First-principles data

At the PBE level, C2GaV in P3m1 (-2.25% [0001] uniaxial strain) shows a volume per atom of 12 Å³ per atom.
At the PBEsol level, As2Ga3Sb in C222 shows a ρ_calc of 5.416 g cm⁻³, a mean nearest-neighbour (NN) spacing of 2.492 Å, a unit-cell parameter a of 5.815 Å, a unit-cell parameter b of 17.43 Å and a c lattice constant of 5.819 Å.
At the PBE+D3(BJ) level, Mg6Se8SnZn in C2/m shows a computed electronic band gap of 0.3 eV.
As measured, LaPd5 (P6/mmm) has a = 5.3, c = 4.431 Å (diffraction). According to r2SCAN, LaPd5 in P6/mmm has a ρ_calc of 10.06 g cm⁻³, a mean nearest-neighbour (NN) spacing of 2.757 Å, a unit-cell parameter a of 5.348 Å, a c lattice constant of 4.474 Å and a first-shell ⟨d⟩ at the Pd site of 2.703 Å.
According to PBEsol, Ba2H3NO6 in P-62m ((0001) biaxial strain, ε = +1.2%) has a computed minimum direct band gap of 2.665 eV.
In experiments on unstrained InLa2 (P63/mmc), a = 5.636, c = 7.065 Å (powder). At the r2SCAN level, InLa2 in P63/mmc ((0001) biaxial strain, ε = +1%) shows a unit-cell parameter a of 5.694 Å, a c lattice constant of 7.120 Å, a ρ_calc of 6.523 g cm⁻³, a mean nearest-neighbour (NN) spacing of 3.378 Å, a minimum first-shell coordination distance d_min of In of 3.287 Å and a d_max from In to its first coordination shell of 3.738 Å.
At the LAK level, HfTiN2 in P-3m1 (remark: doubtful: it includes the strain energy of another functional's geometry) shows a formation energy of -1.7 eV per atom.
At the r2SCAN level, CdPbSeTe in Pmm2 shows a formation energy of -0.5 eV per atom.